Q: What does MACE-MPA-0 (machine-learned potential) give for RbFeCl3 in #194 ((0001) in-plane biaxial strain of +2%)?
A: The V/N is 27.3 Å^3/atom.

In the lab, unstrained Cu (Fm-3m) shows a volume of 11.60 Å³/atom (diffraction).
Q: What does SevenNet-l3i5 (machine-learned potential) give for hcp copper ((10-10) in-plane biaxial strain of +1.5%)?
A: The V/N is 11.9 Å^3/atom.

Task: estimate the DFT-PBEsol result for SnSi4C5 in P3m1 (-2% uniaxial strain along [0001]).
Answer: V/N 11.2 Å^3/atom

Task: estimate the EAM (force field) result for TaWMo2 in #10 ((001) in-plane biaxial strain of -2%).
Answer: V/N 15.9 Å^3/atom

When YZn5 (P6/mmm) is measured, the volume is 17.00 Å³/atom (diffraction).
Q: What does DFT-PBE give for YZn5 in P6/mmm?
A: The V/N is 16.9 Å^3/atom.

Task: estimate the MACE-MPA-0+D3(BJ) (machine-learned potential) result for SnHf3O8 in #156.
Answer: V/N 30.2 Å^3/atom

Q: What does PET-OMat-S (machine-learned potential) give for HfMoCN in #156 ((0001) in-plane biaxial strain of -1%)?
A: The V/N is 11.0 Å^3/atom.

Measurements on BN (F-43m) find a volume of 5.91 Å³/atom (diffraction).
Task: estimate the rev-vdW-DF2 result for boron nitride (BN) in #42.
Answer: V/N 8.9 Å^3/atom

Q: What does MACE-MPA-0 (machine-learned potential) give for RuRhCo2Al4 in #25 (+0.5% [001] uniaxial strain)?
A: The V/N is 12.7 Å^3/atom.

Q: What does DFT-PBE give for TaIrO4 in #65?
A: The V/N is 11.6 Å^3/atom.

Task: estimate the MACE-MPA-0 (machine-learned potential) result for CuZrN2 in #166.
Answer: V/N 11.0 Å^3/atom

Q: What does MACE-MPA-0 (machine-learned potential) give for NbTi2Mo3N6 in P3m1?
A: The V/N is 10.2 Å^3/atom.

Q: What does DFT-PBEsol give for ZrTaNb2N4 in #187?
A: The V/N is 10.7 Å^3/atom.

Q: What does DFT-PBEsol give for KLaHfPbO6 in #216?
A: The V/N is 14.2 Å^3/atom.

When Li2O (Fm-3m) is measured, the volume is 8.23 Å³/atom (diffraction).
Q: What does vdW-DF-cx give for lithium oxide (Li2O) in #224?
A: The V/N is 12.7 Å^3/atom.

Q: What does PET-OMAD-S (machine-learned potential) give for SnGe in Imm2 (+1% biaxial strain in the (010) plane)?
A: The V/N is 28.9 Å^3/atom.

When ZnCr2S4 (Fd-3m) is measured, the volume is 17.78 Å³/atom (diffraction).
Task: estimate the CHGNet 0.3.0 (machine-learned potential) result for thiospinel zinc thiochromite.
Answer: V/N 18.0 Å^3/atom

Q: What does rev-vdW-DF2 give for Ru3Pt in #221?
A: The V/N is 13.9 Å^3/atom.

Q: What does MACE-MPA-0 (machine-learned potential) give for LaCoPS in P4/nmm?
A: The V/N is 18.3 Å^3/atom.

Experimentally, NiMn (Pm-3m) has a volume of 13.23 Å³/atom (diffraction).
Task: estimate the DFT (LDA) result for B2 NiMn in #221.
Answer: V/N 11.3 Å^3/atom

Experiment gives Mn2TiO4 (Fd-3m) a volume of 11.67 Å³/atom (diffraction).
Task: estimate the DFT-PBEsol result for manganese orthotitanate spinel in #227 (remark: not the ground state).
Answer: V/N 11.3 Å^3/atom

Task: estimate the optB88-vdW result for Ge2Bi2Te5 in #8 ((010) in-plane biaxial strain of +3%).
Answer: V/N 36.7 Å^3/atom

As measured, unstrained SiC (6-layer polytype, P63mc) has a volume of 10.36 Å³/atom (diffraction).
Q: What does DFT-PBEsol give for 6H-SiC in P63mc (+1.5% biaxial strain in the (0001) plane)?
A: The V/N is 10.6 Å^3/atom.

As measured, unstrained ZnS (10-layer polytype, P63mc) has a volume of 19.76 Å³/atom (diffraction).
Task: estimate the Stillinger-Weber (force field) result for 6H-zinc sulfide in #186 ((0001) in-plane biaxial strain of -3%).
Answer: V/N 19.3 Å^3/atom

Q: What does DFT (r2SCAN) give for ordered Ta0.5Nb0.5C in #123 (+1.5% [110] uniaxial strain)?
A: The V/N is 11.3 Å^3/atom.

Q: What does DFT-PBEsol give for HfNbN2 in #5?
A: The V/N is 10.9 Å^3/atom.

Q: What does PET-OMat-S+D3(BJ) (machine-learned potential) give for ordered Si0.75Ge0.25O2 in #5?
A: The V/N is 14.0 Å^3/atom.

Q: What does SevenNet-0 (machine-learned potential) give for ordered Sn0.5Si0.5O2 in #9 (-1% [100] uniaxial strain)?
A: The V/N is 22.0 Å^3/atom.

Q: What does DFT (r2SCAN) give for cadmium selenate (CdSeO4) in #63 (+2.25% [100] uniaxial strain)?
A: The V/N is 14.4 Å^3/atom.

Q: What does DFT-PBE give for Pb5Sb in #155?
A: The V/N is 31.0 Å^3/atom.

Experimentally, Sb2SeTe2 (R-3m) has a volume of 30.32 Å³/atom (302 K, diffraction).
Task: estimate the rev-vdW-DF2 result for tetradymite-type Sb2SeTe2.
Answer: V/N 30.8 Å^3/atom

Task: estimate the DFT-PBE result for Zr3NbTi4Si8 in #25.
Answer: V/N 16.1 Å^3/atom